First-principles data

intermetallic VOs<sub>3</sub> (space group P6<sub>3</sub>/mmc) by GGA-PBE → shear modulus G 164 GPa, Young's modulus (Y) 425 GPa
potassium fluoride (K<sub>35</sub>F<sub>37</sub>) (space group P-1) by r2SCAN+rVV10 → shear modulus G 17 GPa, Young's modulus (Y) 43 GPa
perovskite CaZrS3 (space group Pnma) by r2SCAN meta-GGA → shear modulus G 41 GPa, Young's modulus (Y) 104 GPa
AlTi4N3 (space group P63/mmc) by GGA-PBE → shear modulus G 150.1 GPa, Young's modulus (Y) 360 GPa; vs measured: shear modulus = 127 GPa (polycrystal, 295 K, ultrasonic pulse-echo), Young's modulus = 310 GPa (polycrystal, 295 K, ultrasonic pulse-echo)
intermetallic Tb<sub>3</sub>NiAl<sub>5</sub> (space group P-62m) by r2SCAN meta-GGA → shear modulus G 63 GPa, Young's modulus (Y) 153 GPa
intermetallic Rb<sub>2</sub>Pt<sub>4</sub>AgTl<sub>3</sub> (space group P-4m2) by r2SCAN meta-GGA → shear modulus G 19 GPa, Young's modulus (Y) 52 GPa
EuRhCu4 (space group P-6m2) by r2SCAN meta-GGA → shear modulus G 48 GPa, Young's modulus (Y) 128 GPa
iron antimonide (FeSb<sub>2</sub>) (space group Pnnm) by r2SCAN+rVV10 → shear modulus G 63 GPa, Young's modulus (Y) 152 GPa
Sc<sub>2</sub>TlO<sub>3</sub>Cl<sub>3</sub> (space group P-3m1) by r2SCAN+rVV10 → shear modulus G 21 GPa, Young's modulus (Y) 55 GPa
vanadium rhenium boride (V<sub>5</sub>Re<sub>2</sub>B<sub>8</sub>) (space group Immm) by GGA-PBE → shear modulus G 220 GPa, Young's modulus (Y) 532 GPa
silver mercury oxide (Ag<sub>2</sub>HgO<sub>2</sub>) (space group P4<sub>1</sub>2<sub>1</sub>2) by r2SCAN+rVV10 → shear modulus G 16 GPa, Young's modulus (Y) 44 GPa
potassium barium rhodium arsenide (KBaRh<sub>4</sub>As<sub>4</sub>) (space group Cmmm) by r2SCAN meta-GGA → shear modulus G 38 GPa, Young's modulus (Y) 96 GPa